Computed values

r²SCAN+rVV10 gives ordered Ba0.5Sr0.5O (R-3m, #166) a calculated energy gap of 2.96 eV.

the Boltzmann equation for a metal (r²SCAN, scaled by Ziman's formula, with PBEsol's spin-orbit correction) predicts that Sc10Tl4O3 (I4/mmm, #139) has an electrical resistivity due to phonon scattering at 77 K in the Ziman approximation, using r2SCAN with any correction for spin-orbit interaction of 10.92 μΩ cm.

derived from AMSET without the carriers' screening of phonons (r²SCAN's bands fitted to HSE06's, with spin-orbit coupling), and from the phonons' Boltzmann equation (r²SCAN) gives LaCdAsO (P4/nmm, #129) a maximum p-type thermoelectric figure of merit at 900 K (κL scaled from 300 K) of 0.59.

r²SCAN with the coupling to phonons gives Cu2TeBr (I-42d, #122) an electronic heat capacity coefficient γel (r2SCAN functional) of 17.88 mJ/(mol K²).

DFT-HSE06 gives Bi4O4Se3 (Amm2, #38) a calculated energy gap of 1.27 eV.

DFT-r2SCAN predicts that ZrNb3O6 (R-3, #148) has a net magnetic moment μ of 0.00 μB/atom.

r²SCAN+rVV10 gives Y4P3S (R-3m, #166) a shear modulus of 66 GPa and an E of 159 GPa.

AMSET without the carriers' screening of phonons (r²SCAN's bands fitted to HSE06's, with spin-orbit coupling) predicts that AgBe2AlTe4 (I-42m, #121) has a μn at 900 K from AMSET of 34 cm² V⁻¹ s⁻¹, a (S²σ)_max (n-type, T = 900 K, AMSET) of 37.2 μW/(cm K²), a Seebeck coefficient calculated with AMSET at 900 K and an electron concentration of 10¹⁹ cm⁻³ of -430 μV K⁻¹, a maximum figure of merit zT under electron doping at 900 K using an assumed lattice thermal conductivity of 1.16, a μe (AMSET, 900 K, second-best axis) of 30 cm² V⁻¹ s⁻¹ and an electron POP scattering rate at 900 K (undoped crystal) of 88.4 per ps.

DFT-r2SCAN gives phenacite (beryllium silicate) a density ρ of 2.97 g/cm^3, a formation energy with respect to competing phases of -15 meV atom⁻¹ and an E_coh of 6.39 eV per atom. Experimentally, it has a density of 3 g/cm³ (phenazite, 298 K).

r²SCAN, from the optical spectrum gives La2CoSb4 (P-4m2) a conduction-electron plasma energy of 3.68 eV.

DFT-r2SCAN gives strontium yttrium tantalate (P21/c, #14) a r2SCAN phonon thermal conductivity in the a direction at 300 K from Boltzmann transport theory of 3.02 W m-1 K-1, a BTE-calculated b-direction phonon thermal conductivity κph at 300 K in r2SCAN of 3.03 W m-1 K-1, a c-axis κ_lat at 300 K from first-principles Boltzmann transport (r²SCAN) of 3.18 W m-1 K-1, a Λ50 at 300 K (phonon BTE, r2SCAN) of 25.9 nm, an isotopically pure average lattice thermal conductivity at 300 K (r2SCAN, BTE) of 3.13 W m-1 K-1 and a four-phonon (4ph) share of scattering among the phonons responsible for heat transport at 300 K from the Peierls–Boltzmann equation in r2SCAN of 10.4 %.

r²SCAN+U predicts that CuFeV4O12 (C2, #5) has a volume per atom of 13.3 Å3/atom.

rev-vdW-DF2 predicts that LiZr3Te6 (P-3m1, #164) has a net magnetic moment μ of 0.00 μB/atom.

r²SCAN+rVV10 predicts that InSbTe3 (P2/m, #10) has a formation energy per atom of -0.26 eV per atom.

DFT-r2SCAN gives Fe7PtN2 (P4/mmm, #123) a largest atomic magnetic moment of 3.07 Bohr magnetons, a saturation magnetisation μ_0M_s of 2.05 T, an absolute spin polarisation at the Fermi level of 55 % and an energy gain of the FM state over the most stable alternative spin configuration of 29 meV per magnetic atom.

DFT-r2SCAN gives the (100) Nb8Tc surface (I4/mmm, #139) a specific surface energy of 2.61 J m⁻².

r²SCAN+rVV10 predicts that Cu2CdSiS4 (Pmn21) has a r2SCAN phonon thermal conductivity in the a direction at 300 K from Boltzmann transport theory of 4.24 W m-1 K-1, a BTE-calculated b-direction phonon thermal conductivity κph at 300 K in r2SCAN of 3.24 W m-1 K-1, a c-axis κ_lat at 300 K from first-principles Boltzmann transport (r²SCAN) of 4.24 W m-1 K-1, a Λ50 at 300 K (phonon BTE, r2SCAN) of 130.4 nm, an isotopically pure average lattice thermal conductivity at 300 K (r2SCAN, BTE) of 3.95 W m-1 K-1 and a four-phonon (4ph) share of scattering among the phonons responsible for heat transport at 300 K from the Peierls–Boltzmann equation in r2SCAN of 15.4 %.

r²SCAN+rVV10 gives Bi10Te3 (R-3m, #166) a density ρ of 8.94 g/cm^3, a formation energy with respect to competing phases of 6 meV atom⁻¹, an E_coh of 2.64 eV per atom and a total DOS at the Fermi energy of 0.06 per eV per atom.

DFT-r2SCAN predicts that Y2Zr2N3 (C2/m, #12) has a volume per atom of 15.5 Å3/atom.

DFT-r2SCAN predicts that Li2PbGeO4 (I-42m, #121) has a r2SCAN phonon thermal conductivity in the a direction at 300 K from Boltzmann transport theory of 2.71 W m-1 K-1, a BTE-calculated b-direction phonon thermal conductivity κph at 300 K in r2SCAN of 2.71 W m-1 K-1, a c-axis κ_lat at 300 K from first-principles Boltzmann transport (r²SCAN) of 1.92 W m-1 K-1, a Λ50 at 300 K (phonon BTE, r2SCAN) of 4.3 nm, an isotopically pure average lattice thermal conductivity at 300 K (r2SCAN, BTE) of 2.46 W m-1 K-1 and a four-phonon (4ph) share of scattering among the phonons responsible for heat transport at 300 K from the Peierls–Boltzmann equation in r2SCAN of 13.0 %.

r²SCAN+rVV10 predicts that Ta5As4 (I4/m) has a second-highest principal plasma energy divided by the highest of 0.68, a solar absorptance of a flat surface of 47 %, a visible light transmittance of a film 10 nm thick of 26 %, a Q_LSP (−ε′/ε″) at 633 nm of 0.00, a 633 nm reflectivity of 51 % and a polarised reflectance contrast ΔR at 633 nm of 10 points.

DFT-HSE06 predicts that Sb2SiTe4 (R-3m, #166) (remark: without spin-orbit coupling) has a calculated energy gap of 0.24 eV.

DFT-HSE06 gives SrSiTeO6 (P312) a volume per atom of 12.8 Å3/atom.

r²SCAN+rVV10 gives the (213) NiIr3 surface (I4/mmm, #139) a WF of 5.18 eV.

DFT-r2SCAN predicts that BaPd2P2 (I4/mmm) has a density ρ of 7.21 g/cm^3, a formation energy with respect to competing phases of 81 meV atom⁻¹, an E_coh of 4.22 eV per atom and a total DOS at the Fermi energy of 0.38 per eV per atom.

DFT-r2SCAN predicts that Hf6Os7Al16 (Fm-3m, #225) has a net magnetic moment μ of 0.00 μB/atom.

r²SCAN+rVV10 gives the (010) Pr2Ga surface (Pnma, #62) a WF of 3.31 eV.

r²SCAN+D4 gives ZnAl2GeN4 (I-42m, #121) a volume per atom of 10.8 Å3/atom.

DFT-HSE06 gives magnesium tin nitride (Pna21, #33) a calculated energy gap of 2.32 eV. Experimentally, MgSnN2 (alloy, Fm-3m) has a band gap of 2.3 eV.

DFT-r2SCAN gives Sc7Ni2Te2 (Imm2) a formation energy per atom of -0.69 eV per atom.

DFT-r2SCAN gives ScZrN (P-6m2, #187) a shear modulus of 68 GPa and an E of 172 GPa.

Boltzmann equation in r²SCAN+U gives BaCo3(P2O7)2 (P21/c, #14) (remark: without scattering by spins) a r2SCAN+U Boltzmann-transport phonon thermal conductivity anisotropy factor (highest/lowest direction) at T = 300 K of 1.34, a κ_lat along the lowest-conductivity axis (T = 300 K, BTE, r²SCAN+U) of 1.95 W m-1 K-1 and an isotropically averaged lattice contribution to the thermal conductivity at 300 K (DFT+U, r2SCAN functional) of 2.30 W m-1 K-1.